Calculated properties

Calculations on Al₉Co₂Eu in P6/mmm (at p = 15 GPa) with PBE yield a cell parameter a of 7.571 Å, a length of lattice vector c of 3.677 Å, a mass density of 4.664 g/cm³, a ⟨dNN⟩ of 2.416 Å, a d_min(Co–first shell) of 2.186 Å and a maximum distance from Co to its first-shell neighbors of 2.462 Å. In the lab, Al9Co2Eu (P6/mmm) at ambient pressure shows a = 7.865, c = 3.898 Å (293 K, diffraction).